DFT results

[HSE06 hybrid DFT] SnSi3Ge4 (space group Amm2, No. 38), under biaxial strain of +2.4% in the (001) plane, other dimensions fixed: theoretical VBM–CBM gap = 0.53 eV
[DFT-LDA] CoBiTe (space group P2/m), +1.2% uniaxial strain along [100]: theoretical VBM–CBM gap = 0.00 eV
[r2SCAN+rVV10] D022 TaAl3 (space group I4/mmm, No. 139): theoretical VBM–CBM gap = 0.00 eV; vs experiment: band gap 0 eV (metallic, no gap)
[HSE06@PBE] InGa6AlN8 (space group Cm, No. 8), +1.5% axial strain in the [100] direction: theoretical VBM–CBM gap = 2.63 eV
[DFT (PBE)] Zr2Ni (space group I4/mcm, No. 140), under an applied pressure of 3 GPa: theoretical VBM–CBM gap = 0.00 eV; vs experiment: Zr2Ni (I4/mcm) at ambient pressure: band gap 0 eV (a metal, no gap)
[HSE06@PBE] WMoO6 (space group P4cc, No. 103), under an applied pressure of 2.5 GPa: theoretical VBM–CBM gap = 2.51 eV
[HSE06@PBE] KLiHI (space group P4mm), +3% biaxial strain in the (100) plane, other dimensions held: theoretical VBM–CBM gap = 4.52 eV
[DFT (PBE)] Ba2ZrTiO6 (space group P4mm, No. 99): theoretical VBM–CBM gap = 1.77 eV; vs experiment: Ba2ZrTiO6 (alloy, Pm-3m): band gap 3.3 eV (diffuse reflectance)
[HSE06@PBE] SrAl2HfO6 (space group P4/mmm, No. 123), under an applied pressure of 10 GPa: theoretical VBM–CBM gap = 4.00 eV
[HSEsol] NiAs-type TiTe: theoretical VBM–CBM gap = 0.00 eV
[DFT (PBE)] AgPd3Zn4 (space group R-3m, No. 166), under an applied pressure of 6 GPa: theoretical VBM–CBM gap = 0.00 eV
[GLLB-SC] high quartz (SiO2), +3% axial strain in the [1-100] direction: theoretical VBM–CBM gap = 9.71 eV; vs experiment: unstrained SiO2 (quartz, P3121): band gap 9.0 eV (approximate)
[HSE06 hybrid DFT] Cs2AgYF6 (space group P4/mmm, No. 123), ordered P4/mmm structure with 67% unlike-atom pairs: theoretical VBM–CBM gap = 3.88 eV
[LDA (VWN)] TiW (space group P4/mmm, No. 123): theoretical VBM–CBM gap = 0.00 eV
[HSE06@PBE] MgSiO3 (space group Cm, No. 8), under an applied pressure of 5 GPa: theoretical VBM–CBM gap = 3.99 eV; vs experiment: MgSiO3 (enstatite, Pbca) at ambient pressure: band gap 8.8 eV (300 K, normal-incidence specular reflectance)
[HSE06 hybrid DFT] CdI2, ultrathin sheet: theoretical VBM–CBM gap = 3.46 eV
[HSE06@PBE] MoSSe (space group P-6m2), +2% uniaxial strain along [11-20]: theoretical VBM–CBM gap = 1.08 eV; vs experiment: MoSSe (P3m1): optical gap 1.78 eV (film, 1 layer, 0 K, photoluminescence of the neutral exciton)
[HSE06@PBE] Ge2SeS (space group Pmc21, No. 26), +1.2% (001) biaxial strain: theoretical VBM–CBM gap = 1.68 eV; vs experiment: unstrained Ge2SeS (alloy, Pnma): band gap 1.28 eV (optical absorption)
[DFT (PBE)] SnSiC2 (space group P63mc, No. 186), uniaxially strained by -1.5% along [0001], zero transverse strain: theoretical VBM–CBM gap = 1.21 eV
[PBE0@PBE] Bi2InGaO6 (space group P-6m2), at 1.5 GPa: theoretical VBM–CBM gap = 3.02 eV
[r2SCAN meta-GGA] Sr2TiN2Br2 (space group I4/mmm): theoretical VBM–CBM gap = 0.42 eV
[DFT (PBE)] wurtzite AlN (space group P63mc), +1.6% biaxial strain in the (11-20) plane: theoretical VBM–CBM gap = 4.04 eV; vs experiment: unstrained AlN (2H, P63mc): band gap 6.2 eV (direct)
[DFT (PBE)] RuFeNiAl (space group F-43m, No. 216), +1.6% axial strain in the [111] direction: theoretical VBM–CBM gap = 0.00 eV
[r2SCAN meta-GGA] Cs2PbSnBr6 (space group Fm-3m, No. 225), +1.6% axial strain in the [001] direction: theoretical VBM–CBM gap = 1.28 eV
[DFT (PBE)] TaCu (space group Pm-3m, No. 221), starting from the CsCl-type structure: theoretical VBM–CBM gap = 0.00 eV
[revTPSS] Ag5CuSn2 (space group Pmm2, No. 25), -2% (100) biaxial strain: theoretical VBM–CBM gap = 0.00 eV
[DFT-LDA] hexagonal BN, -2.4% axial strain in the [11-20] direction: theoretical VBM–CBM gap = 3.40 eV; vs experiment: unstrained BN (hexagonal, P63/mmc): band gap 6.4 eV (approximate)
[DFT (PBE)] BaSrRuO4 (space group I4mm), -1% biaxial strain in the (001) plane: theoretical VBM–CBM gap = 0.00 eV
[HSE06@PBE] Sn2SiGeO8 (space group Cmmm), at 4 GPa: theoretical VBM–CBM gap = 3.53 eV
[HSE06 hybrid DFT] SnSiO4 (space group Cmmm, No. 65), under biaxial strain of +1.5% in the (010) plane, other dimensions fixed: theoretical VBM–CBM gap = 3.25 eV
[HSE03] Pb2ZrTiO6 (space group P4/mmm): theoretical VBM–CBM gap = 3.12 eV
[DFT (PBEsol)] InBPAs (space group R3m, No. 160), using the GaBPAs cell parameters: theoretical VBM–CBM gap = 0.00 eV